KBiZr$_2$O$_6$ (space group Fm$\bar{3}$m) / LDA (remark: doubtful) / average electron effective mass: 0.25 m_e
BaAlSiH (space group P3m1), +1% biaxial strain in the (0001) plane / PET-MAD-S 1.6 (machine-learned potential) / energy relative to the unstrained structure: 1.604 meV atom⁻¹ / ⟨σ$_∥$⟩ (tension positive): 1.204 GPa
HfZrGeTiO8 (space group I-4) / SevenNet-0+D3(BJ) (machine-learned potential) / average volume per atom: 10.6 A^3/atom
Ga$_3$AlN$_4$ (space group P3m1) / GW (G0W0@PBE) / calculated band gap: 3.33 eV [measured: Ga3AlN4 (alloy, P63mc): band gap 3.95 eV (film, 106 nm, 300 K, spectroscopic ellipsometry)]
CaCu$_5$ (space group P6/mmm) / SevenNet-0 (machine-learned potential) / average volume per atom: 15.2 A^3/atom
TiMoRu$_3$Ir$_3$ (space group P4mm), lattice fixed to that of TiMoRu$_3$Ni$_3$ / r2SCAN / mean nearest-neighbor separation: 2.610 angstrom / mean distance between the iridium site and the 12 closest atoms: 2.639 angstrom
CrTaN2 (space group R-3m) / revPBE / near-Fermi-level density of states (DOS, window half-width ≈ 0.2 eV): 0.499 states/eV per atom / Fermi velocity averaged over the Fermi surface: 5.119 10⁵ m/s / near-E$_F$ spin polarization: 5.86 % / maximum local spin moment: 1.839 μB
copper indium sulfide (CuInS$_2$) (space group R$\bar{3}$m) / r2SCAN / crystal density: 5.696 g/cc / mean nearest-neighbor separation: 2.581 angstrom / a-axis lattice constant: 3.703 angstrom / lattice parameter c: 17.86 angstrom / mean distance between the copper site and the 6 closest atoms: 2.556 angstrom [measured: CuInS2 (chalcopyrite, I-42d): density 4.75 g/cm³]
ScGaN$_2$ (space group Pna2$_1$) / PBEsol / E$_f$: -1.17 eV/atom
GaAl$_3$As$_3$Sb (space group Pmm2) / PBEsol (remark: without LO-TO splitting) / highest optical phonon frequency at Γ: 369 cm⁻¹
Lu$_2$Si$_3$N$_4$O$_3$ (space group P$\bar{4}$2$_1$m) / MACE-MPA-0 (machine-learned potential) / C$_{44}$: 57.96 GPa / ν$_{VRH}$: 0.267 / polycrystalline longitudinal elastic wave velocity v$_l$: 6.450 km/s / polycrystalline transverse sound velocity: 3.637 km/s / θ$_D$ from the mean sound velocity: 532.3 K
CuPt-ordered Ga$_2$PAs / GFN1-xTB (tight binding) / Voigt–Reuss–Hill shear modulus: 34.13 GPa / E$_{VRH}$: 86.70 GPa / C$_{11}$: 114.6 GPa / C$_{12}$: 41.58 GPa / C$_{13}$: 33.30 GPa / C$_{33}$: 120.4 GPa